Calculated properties

HSE06 gives Au3NbSeTe3 (No. 160) an atomic volume of 30.5 A^3/atom. LDA predicts that AgAlS2 (silver aluminum sulfide) (No. 156) has an atomic volume of 17.4 A^3/atom. When AgAlS2 (P3m1) is measured, the volume is 18.14 Å³/atom (diffraction). r2SCAN predicts that Ge3N4 (germanium nitride) (No. 159) (biaxially strained by +1.2% in the (11-20) plane) has an energy difference ΔE with respect to the unstrained lattice of 3.934 meV per atom and a mean in-plane stress σ∥ (positive = tensile) of 4.207 GPa. r2SCAN+SOC gives LuAgSeTe (No. 166) a harmonic average of the effective mass of holes over crystal directions of 0.357 m0.